Computed values

* moncheite (platinum ditelluride): PBE formation energy from the elements -0.40 eV per atom [experiment: formation enthalpy = -81 kJ/mol, or -0.28 eV/atom (powder, 298.15 K, calorimetry)]
* Sc4InN5 [I4/m]: rev-vdW-DF2 (remark: doubtful: it includes the strain energy of another functional's geometry) formation energy from the elements -1.64 eV per atom
* CdHgTe<sub>2</sub> [Cm]: vdW-DF-C09 formation energy from the elements -0.15 eV per atom
* rhombohedral germanium selenide: r2SCAN (remark: doubtful: it includes the strain energy of another functional's geometry) formation energy from the elements -0.17 eV per atom [experiment: GeSe (Pnma): formation enthalpy = -50.3 kJ/mol, or -0.261 eV/atom (298.15 K, fluorine combustion calorimetry)]
* BiGeSbTe4 [R3m, no. 160]: LDA formation energy from the elements -0.14 eV per atom
* In<sub>2</sub>AsP [Cm]: optB86b-vdW (remark: doubtful: it includes the strain energy of another functional's geometry) formation energy from the elements -0.17 eV per atom
* Cd<sub>3</sub>HgZn<sub>2</sub>Te<sub>6</sub> [P1]: PBEsol formation energy from the elements -0.34 eV per atom
* Pb2Si4C5Ge [Cm]: r2SCAN formation energy from the elements 0.47 eV per atom